Benchmark for YbRhSn (P-62m)

Volume: calculated: r2SCAN+rVV10 20.47 Å³/atom; DFT-r2SCAN 20.78 Å³/atom | measured: 20.01 Å³/atom (diffraction)